Within PBEsol, CdZnSe2 in R3m is found to have a theoretical direct band gap of 0.613 eV. Measurements on CdZnSe2 (alloy, F-43m) find a band gap of 2.1 eV (experimental value quoted from Adachi's 2009 compilation).

Within LAK, sudburyite (PdSb) in P63/mmc (remark: doubtful) is found to have a density of electronic states g(E) within roughly 0.2 eV on either side of the Fermi level of 0.459 states/eV per atom and a mean carrier speed at the Fermi energy of 7.921 10⁵ m/s.